LiBF4 (P3121): theory against experiment

Formation energy
- calculated, r2SCAN: -3.172 eV/atom
- calculated, PBE: -2.974 eV/atom
- lab: -1876 kJ/mol, or -3.241 eV/atom (formation enthalpy, 298 K)
- lab: -1843 kJ/mol, or -3.184 eV/atom (formation enthalpy, 298.15 K, National Bureau of Standards critical evaluation of thermochemical measurements)
- lab: -1838.4 kJ/mol, or -3.1756 eV/atom (formation enthalpy, 298 K)

Density
- calculated, PBE: 1.88 g/cm³
- calculated, r2SCAN: 2.13 g/cm³
- lab: 1.967 g/cm³

Volume
- calculated, r2SCAN: 12.17 Å³/atom
- calculated, PBE: 13.81 Å³/atom
- lab: 12.67 Å³/atom (200 K, diffraction)